Calculated properties

crystal & symmetry & case & experimental value & method & remark & result \\
\hline
Ba2Zr2CdAl7 & P-3m1 & (0001) surface & - & DFT (r2SCAN) & - & work function 2.4 eV \\
Ag12Ti5SnS18 & P1 & Cl on S's site & - & r2SCAN+rVV10, against HSE06's band edges & - & E$_{C}$ − E$_{D}$ of the dopant 0.14 eV; distance of the deepest charge transition level from the closer band edge 0.14 eV \\
Al$_{12}$K$_{3}$O$_{4}$N$_{10}$ & I$\bar{4}$2m, no. 121 & (001) surface plane & - & r2SCAN+rVV10 & - & work function 2.4 eV \\
CdS & P63/mmc & - & CdS (F-43m): volume = 24.81 Å³/atom (diffraction) & r2SCAN+rVV10 & - & volume 20 Å^3/atom \\
BaCs$_{3}$SiAsS$_{3}$ & P1, no. 1 & - & - & HSE06+D3 & - & calculated E$_{gap}$ 2.5 eV \\
Ni8O7 & Pmmm & - & - & r2SCAN, with the LDA for the positron & - & lifetime of delocalized positrons in the perfect lattice 109 ps \\
In$_{2}$Se$_{3}$ & R$\bar{3}$c, no. 167 & - & In2Se3 (R-3m): volume = 27.85 Å³/atom (diffraction) & r2SCAN+rVV10 & - & volume 26 Å^3/atom \\
GeSi$_{2}$C$_{3}$ & Cmc2$_{1}$, no. 36 & - & - & QSGW with the vertex & - & vertex-corrected QSGW band gap 3.80 eV; E$_{g}$^dir (QSGW + vertex) 3.80 eV \\
ScLiSiO$_{4}$ & Pnma, no. 62 & - & - & DFT (r2SCAN) & - & electronic dielectric permittivity ε$_{el}$ (r2SCAN meta-GGA) 3.23 \\
RuAlO$_{4}$ & Cmmm, no. 65 & - & - & hybrid DFT (HSE06) & - & calculated E$_{gap}$ 0.6 eV \\
BiAlTeO6 & P-31c & - & - & HSEsol & - & calculated E$_{gap}$ 3.9 eV \\
Mg$_{3}$CuYS$_{5}$ & Pnnm, no. 58 & - & - & hybrid DFT (HSE06) & - & calculated direct band gap 2.50 eV \\
Co$_{5}$MnPa$_{2}$B$_{2}$ & P4/mbm, no. 127 & - & - & DFT (r2SCAN) & - & density 10.83 g cm⁻³; signed distance to the hull of all other phases (positive above) 99 meV per atom; atomisation energy per atom 5.47 eV/atom; electronic DOS g(E$_{F}$) 0.64 per eV per atom \\
LaAu7Zn5 & Imm2 & - & - & DFT (r2SCAN) & - & density 13.48 g cm⁻³; signed distance to the hull of all other phases (positive above) 20 meV per atom; atomisation energy per atom 3.11 eV/atom; electronic DOS g(E$_{F}$) 0.34 per eV per atom \\
Pb2MgWO6 & Pnma & - & - & r2SCAN+rVV10 & - & E$_{form}$ -2.2 eV/atom \\
GeW$_{19}$O$_{60}$ & P1, no. 1 & - & - & r2SCAN+U & - & E$_{form}$ -2.1 eV/atom \\
LaNi4B & P6/mmm & (10-11) surface, no spin & - & DFT (r2SCAN) & - & work function 3.4 eV \\
Sc3Hf2TiC4 & P3m1 & - & - & DFT (r2SCAN) & - & total magnetic moment per atom 0.0 μB/atom \\
MoSnSb & P4/mbm & - & - & DFT (r2SCAN) & - & volume 21 Å^3/atom \\
PtNi$_{3}$Mg$_{2}$ & R$\bar{3}$m, no. 166 & (11$\bar{2}$3) surface plane & - & DFT (r2SCAN) & - & γ$_{surf}$ 1.8 J m-2 \\
W$_{2}$ScCsO$_{8}$ & P$\bar{3}$m1, no. 164 & - & - & DD-r2SCANH with spin-orbit coupling & - & calculated E$_{gap}$ 7.8 eV \\
Al$_{2}$S$_{3}$ & P31c, no. 159 & (10$\bar{1}$1) surface plane & - & r2SCAN+rVV10 & perhaps lowered by a distortion & γ$_{surf}$ 0.9 J m-2 \\
Ti$_{6}$Ge$_{5}$ & Ibam, no. 72 & - & - & DFT (r2SCAN) & - & total magnetic moment per atom 0.0 μB/atom \\
TiW$_{2}$O$_{13}$P$_{2}$ & P2$_{1}$, no. 4 & - & - & r2SCAN+U & - & modulus of elasticity in shear 64 GPa; elastic modulus (E) 144 GPa \\